{"compound": "Zn6S4SeTe", "space_group": "P3m1", "method": "GGA-PBEsol", "volume [Å³/atom]": 21.1}
{"compound": "Ag3GeF7", "space_group": "R3m", "method": "PET-MAD-S 1.6 (machine-learned potential)", "energy of formation [eV/atom]": -1.78}
{"compound": "C4H10F4GeS2", "space_group": "P21/c", "system": "at 1.5 GPa", "method": "r²SCAN+D3(BJ)", "volume [Å³/atom]": 9.2, "experiment": "C4H10F4GeS2 (P21/c) at ambient pressure: volume 10.28 Å³/atom (120 K, diffraction)"}
{"compound": "HfTi2SnS8", "space_group": "P3m1", "system": "at 2 GPa", "method": "HSE06+D3", "lattice constant a [Å]": 3.492, "lattice constant c [Å]": 22.90, "density [g/cm³]": 4.459, "mean distance to the nearest neighbour [Å]": 2.466, "shortest distance from Hf to its first shell of neighbours [Å]": 2.500, "longest distance from Hf to its first shell of neighbours [Å]": 2.502}
{"compound": "Li3Mn2Au4", "space_group": "C2/m", "method": "GGA-PBEsol", "density of states within about 0.2 eV of the Fermi level [states/eV per atom]": 0.431, "spin polarisation near the Fermi level [%]": -34.18, "largest spin moment on one atom [μB]": 3.855}
{"compound": "ScTiP2", "space_group": "R-3m", "system": "on the lattice of ScHfP2", "method": "GGA-PBEsol", "bulk modulus [GPa]": 91}
{"compound": "Co2CrGe Heusler alloy", "system": "(110) in-plane biaxial strain of -1.5%", "method": "MVS", "density of states within about 0.2 eV of the Fermi level [states/eV per atom]": 0.627, "mean Fermi velocity [10⁵ m/s]": 1.841, "spin polarisation near the Fermi level [%]": 75.78, "largest spin moment on one atom [μB]": 2.343}
{"compound": "ZnSnPbSe3", "space_group": "I4mm", "method": "BLYP", "remark": "doubtful: the average over energy may be far from the value at the Fermi level itself, and can even change the other way", "density of states within about 0.2 eV of the Fermi level [states/eV per atom]": 0.136}
{"compound": "Mn2PbF6", "space_group": "P-31m", "system": "alternating spin-up and spin-down (11-20) planes", "method": "optB88-vdW", "volume [Å³/atom]": 15.6}
{"compound": "In2SnS", "space_group": "I-42d", "system": "+3% biaxial strain in the (001) plane", "method": "WC", "energy relative to the unstrained cell [meV/atom]": 7.533, "mean in-plane stress, positive in tension [GPa]": 1.242}
{"compound": "LaBi2O4Cl", "space_group": "P4/mmm", "system": "+1% biaxial strain in the (001) plane, other dimensions held", "method": "PBEsol+D3(BJ)-ATM", "remark": "doubtful", "hole mass (harmonic mean over directions) [m_e]": 1.033}
{"compound": "Hf2TiTaO8", "space_group": "C2/m", "method": "r²SCAN", "volume [Å³/atom]": 11.9}
{"compound": "ZrAl4GeS10", "space_group": "Amm2", "system": "(100) in-plane biaxial strain of +0.5%", "method": "r²SCAN", "hole mass (harmonic mean over directions) [m_e]": 0.554, "energy relative to the unstrained cell [meV/atom]": 0.385, "mean in-plane stress, positive in tension [GPa]": 0.638}
{"compound": "Pb2ZnHgTe4", "space_group": "P2/m", "method": "HSE", "density of states within about 0.2 eV of the Fermi level [states/eV per atom]": 0.130}
{"compound": "Fe2YbGe2", "space_group": "I4/mmm", "system": "ferromagnetically ordered", "method": "r²SCAN", "remark": "doubtful", "density of states within about 0.4 eV of the Fermi level [states/eV per atom]": 2.343, "spin polarisation near the Fermi level [%]": 8.38}
{"compound": "Mg3Ir4Si", "space_group": "I4/mmm", "system": "with the lattice vectors of Ir4Zn3Si", "method": "GGA-PBEsol", "elastic constant C33 [GPa]": 367.1, "elastic constant C44 [GPa]": 132.1, "Poisson's ratio (Hill average)": 0.280, "longitudinal speed of sound in a polycrystal [km/s]": 5.482, "transverse speed of sound in a polycrystal [km/s]": 3.030, "elastic Debye temperature [K]": 425.7}
{"compound": "Hf2WRu3Si3", "space_group": "Amm2", "method": "DFT-LDA", "calculated band gap [eV]": 0.00}
{"compound": "CdMgGe", "space_group": "F-43m", "method": "DFT-LDA", "volume [Å³/atom]": 21.0}
{"compound": "gray arsenic", "method": "HSE12s", "calculated band gap [eV]": 0.00, "experiment": "As (amorphous): band gap 1.18 eV (300 K)"}
{"compound": "Sc2NaAsO6", "space_group": "R3", "method": "GGA-PBEsol", "volume [Å³/atom]": 11.4}
{"compound": "CBr4N2S3", "space_group": "Pna21", "method": "HSE06+D3(BJ)", "calculated band gap [eV]": 2.26}
{"compound": "NbZr2CrN4", "space_group": "I-4m2", "system": "alternating spin-up and spin-down (110) planes", "method": "GGA-PBEsol", "volume [Å³/atom]": 10.8}
{"compound": "C4H10Br2CuN10", "space_group": "P-1", "system": "at 2 gigapascals", "method": "r²SCAN+D3(BJ)", "remark": "without LO-TO splitting", "top optical phonon [cm-1]": 3458}
{"compound": "rhombohedral Bi", "space_group": "R-3m", "system": "+0.75% uniaxial strain along [11-20]", "method": "HSE", "calculated band gap [eV]": 0.00, "experiment": "unstrained Bi (R-3m): smallest direct gap 0.01 eV (0 K, L-point gap of a semimetal, indirect band overlap)"}
{"compound": "sudovikovite (platinum diselenide)", "system": "sheared by +2.25% between the [1-100] and [11-20] axes", "method": "HSE06+D3(BJ)", "calculated band gap [eV]": 0.00, "experiment": "PtSe2 (1T, P-3m1): band gap 0.62 eV (film, bilayer, scanning tunneling spectroscopy)"}
{"compound": "VScO3", "space_group": "P63/mmc", "method": "GGA-PBEsol", "net moment [μB/atom]": 0.40}
{"compound": "Ag2F3", "space_group": "R-3c", "system": "started as R-3", "method": "GGA-PBEsol", "volume [Å³/atom]": 14.2}
{"compound": "Mo2CuZnO8", "space_group": "P-1", "method": "GGA-PBEsol", "volume [Å³/atom]": 11.5}
{"compound": "Cu2KCsC4", "space_group": "P4/mmm", "method": "SevenNet-0 (machine-learned potential)", "volume [Å³/atom]": 26.1}
{"compound": "FeB-type titanium monosilicide", "system": "sheared by +2.4% between the [001] and [100] axes", "method": "r²SCAN", "mean distance to the nearest neighbour [Å]": 2.474, "shortest distance from Ti to its first shell of neighbours [Å]": 2.550, "longest distance from Ti to its first shell of neighbours [Å]": 2.783}
{"compound": "C6HBr2N3O6", "space_group": "C2", "method": "r²SCAN+D3(BJ)", "remark": "doubtful", "hole mass (harmonic mean over directions) [m_e]": 3.640}
{"compound": "kesterite Cu2ZnGeS4", "space_group": "I-4", "system": "-3% uniaxial strain along [110], other dimensions held", "method": "GGA-PBEsol", "median energy of the optical transitions [eV]": 4.204, "energy relative to the unstrained cell [meV/atom]": 7.974, "uniaxial stress, positive in tension [GPa]": -4.549}